C6H18BGaO (P21/c): calculated and measured properties

### Volume
| source | value | notes |
|---|---|---|
| rVV10 | 8.441 Å³/atom | calculated |
| PET-OMAD-S+D3(BJ) (machine-learned potential) | 8.052 Å³/atom | calculated |
| HSE06+D3 | 8.574 Å³/atom | calculated |
| measured | 9.26 Å³/atom | 190 K, diffraction |